DFT results

Q: What does DFT (PBE) give for Ta2W3MoN6 (tantalum tungsten molybdenum nitride) (P3m1, No. 156)?
A: The cell volume per atom is 12.3 Å^3/atom.

Task: estimate the MEAM (force field) result for platinum (Pt) (Fm-3m, No. 225).
Answer: cell volume per atom 15.0 Å^3/atom
When it is measured, the volume is 15.08 Å³/atom (diffraction).

Task: estimate the PET-OMat-S (machine-learned potential) result for C54 titanium digermanide (Fddd, No. 70) (-0.75% biaxial strain in the (001) plane).
Answer: cell volume per atom 16.0 Å^3/atom
Measurements on unstrained TiGe2 (Fddd) find a volume of 15.97 Å³/atom (diffraction).

Task: estimate the PET-OMat-S (machine-learned potential) result for PbSnSSe (P4/mmm).
Answer: cell volume per atom 27.6 Å^3/atom

Q: What does DFT (PBE) give for ScGaAlN3 (scandium gallium aluminum nitride) (P3m1, No. 156)?
A: The cell volume per atom is 12.3 Å^3/atom.

Task: estimate the PET-OMAD-S (machine-learned potential) result for Hg2Cd2SeSTe2 (Pmm2).
Answer: cell volume per atom 30.4 Å^3/atom

Task: estimate the PET-OMAD-S (machine-learned potential) result for W2GeSi3 (Cmmm, No. 65) (at 2.5 GPa).
Answer: cell volume per atom 13.6 Å^3/atom

Task: estimate the r2SCAN meta-GGA result for Ru3Pd2Ge2Si3 (Cmmm).
Answer: cell volume per atom 13.5 Å^3/atom

Task: estimate the DFT (PBEsol) result for SiCO4 (Cc, No. 9).
Answer: cell volume per atom 10.5 Å^3/atom

Task: estimate the PET-OMat-S (machine-learned potential) result for Hf2Zr2NbC3N2 (Imm2) (-3% biaxial strain in the (100) plane).
Answer: cell volume per atom 11.7 Å^3/atom

Q: What does PBE+U give for SrFe2Ge2O7 (Cmcm)?
A: The cell volume per atom is 15.5 Å^3/atom.

Task: estimate the GFN1-xTB (tight binding) result for W6Mo (Fmmm).
Answer: cell volume per atom 17.3 Å^3/atom

Task: estimate the vdW-DF-cx result for intermetallic NiCu2Al (R-3m, No. 166) (+2.25% uniaxial strain along [0001]).
Answer: cell volume per atom 12.3 Å^3/atom

Task: estimate the PET-OMat-S (machine-learned potential) result for Cr3SnO8 (chromium tin oxide) (Pmmm, No. 47).
Answer: cell volume per atom 10.7 Å^3/atom

Task: estimate the SCAN result for B1 cesium bromide (at 1 GPa).
Answer: cell volume per atom 45.2 Å^3/atom

Task: estimate the DFT (PBEsol) result for YSc2InN4 (yttrium scandium indium nitride) (I-4m2, No. 119) (-1% uniaxial strain along [110]).
Answer: cell volume per atom 12.3 Å^3/atom

Task: estimate the DFT (PBEsol) result for SbGaS2Te (Imm2) (at 4 GPa).
Answer: cell volume per atom 25.0 Å^3/atom

Q: What does rSCAN give for lithium fluoroborate (LiBF4) (P-43m, No. 215)?
A: The cell volume per atom is 9.4 Å^3/atom.
Experimentally, LiBF4 (P3121) has a volume of 12.67 Å³/atom (200 K, diffraction).

Q: What does r2SCAN+rVV10 give for D019 Ti3Ga (+0.75% uniaxial strain along [11-20])?
A: The cell volume per atom is 16.1 Å^3/atom.
Measurements on unstrained Ti3Ga (P63/mmc) find a volume of 16.54 Å³/atom (diffraction).

Q: What does MACE-MPA-0 (machine-learned potential) give for intermetallic NaAu4Bi2 (R-3m, No. 166)?
A: The cell volume per atom is 23.1 Å^3/atom.

Task: estimate the SevenNet-0 (machine-learned potential) result for VMnO4 (vanadium manganese oxide) (Cmmm, No. 65).
Answer: cell volume per atom 10.7 Å^3/atom

Q: What does r2SCAN meta-GGA give for Mo2Pt4NiSi5 (molybdenum platinum nickel silicide) (Pm, No. 6)?
A: The cell volume per atom is 14.7 Å^3/atom.

Task: estimate the DFT (PBE) result for GdB5C (P4mm, No. 99).
Answer: cell volume per atom 9.5 Å^3/atom

Task: estimate the rev-vdW-DF2 result for GeY2Sb2Te7 (P3m1, No. 156).
Answer: cell volume per atom 32.0 Å^3/atom

Task: estimate the PBE+D3 result for silicon dioxide (SiO2) (R32, No. 155).
Answer: cell volume per atom 16.0 Å^3/atom
As measured, SiO2 (P3221) has a volume of 12.55 Å³/atom (diffraction).

Q: What does DFT (PBEsol) give for SiGeO4 (I41md, No. 109) (-1% uniaxial strain along [001])?
A: The cell volume per atom is 8.6 Å^3/atom.

Q: What does DFT-LDA give for IrMnS4 (iridium manganese sulfide) (P21/c, No. 14)?
A: The cell volume per atom is 13.7 Å^3/atom.

Task: estimate the r2SCAN meta-GGA result for CoPt2NiSi4 (cobalt platinum nickel silicide) (Pm, No. 6).
Answer: cell volume per atom 13.4 Å^3/atom

Task: estimate the SevenNet-0+D3(BJ) (machine-learned potential) result for NaTa3O8 (sodium tantalum oxide) (Pmmn, No. 59).
Answer: cell volume per atom 14.3 Å^3/atom
As measured, NaTa3O8 (Ibam) has a volume of 11.05 Å³/atom (diffraction).

Task: estimate the PET-OMAD-S (machine-learned potential) result for ZrTi3Si8 (zirconium titanium silicide) (C222, No. 21) (+1% biaxial strain in the (001) plane).
Answer: cell volume per atom 14.7 Å^3/atom

Q: What does PET-OMAD-S (machine-learned potential) give for SiAl2 (P-3m1, No. 164)?
A: The cell volume per atom is 15.4 Å^3/atom.

Task: estimate the DFT (PBEsol) result for intermetallic MgLa6Al (P4/mmm, No. 123) (+3% uniaxial strain along [001]).
Answer: cell volume per atom 30.7 Å^3/atom